Computed values

PBEsol+D3(BJ) gives montroydite (HgO) in Pnma (+0.75% shear strain between [001] and [100]) a calculated band gap of 1.06 eV. Experimentally, unstrained HgO (Pnma) has a band gap of 1.9 eV (powder).
PBEsol gives WNiSrBaO₆ in F4̄3m (-1.6% [001] uniaxial strain) a volume of 12.4 Å³/atom.
LDA gives MoC in P6₃/mmc a density of states within about 0.2 eV of the Fermi level of 0.357 states/eV per atom.
MS2 gives a freestanding sheet of HfSiTe (in-plane εxx = εyy = +1%) a calculated band gap of 0.00 eV.
LDA predicts that VMn2Al in P42/mmc (remark: doubtful) has a net moment of 0.46 μB/atom. In experiments on VMn2Al (Fm-3m), the saturation moment per atom is 0.4575 μB (polycrystal, 5 K, SQUID VSM magnetisation).
PBEsol predicts that willemite-II Si₃N₄ (-4.5% equibiaxial strain in (110)) (remark: without LO-TO splitting) has a top optical phonon of 1030 cm-1. In the lab, unstrained Si3N4 (P63/m) shows a highest zone-centre phonon of 1047 cm⁻¹ (Raman).
r2SCAN gives fluorite-type SrCl₂ a volume of 28.5 Å³/atom. As measured, SrCl2 (Fm-3m) has a volume of 28.23 Å³/atom (diffraction).
PBEsol gives MoTiTe₄ in P6̄m2 a density of states within about 0.2 eV of the Fermi level of 0.341 states/eV per atom.
PBEsol+D3(BJ) predicts that Cd₄SSeTe₂ in P4̄2m has a calculated band gap of 0.36 eV.
PBE gives NiCoHfSi₂ in Cccm a calculated band gap of 0.00 eV.
PBE+D3 predicts that wurtzite InN in P63mc (at 3 GPa) has a lowest optical phonon at the zone centre (negative if imaginary) of 77.22 cm⁻¹.
MACE-MPA-0 (machine-learned potential) gives Sn₄Ru₆YLa in P6/mmm an energy of formation of -0.15 eV/atom.
PBE gives InCuO in P-42m a volume of 17.9 Å³/atom.
PBE+SOC gives CdLi₃ in Fm3̄m a density of states within about 0.2 eV of the Fermi level of 0.434 states/eV per atom and a mean Fermi velocity of 7.841 10⁵ m/s.
rev-vdW-DF2 predicts that TlAuAsCl in P3m1 (remark: doubtful) has a mean Fermi velocity of 3.062 10⁵ m/s.
LDA gives AlGa₂P₃ in Imm2 ([001]–[100] shear strain: +2.25%) a calculated band gap of 1.35 eV.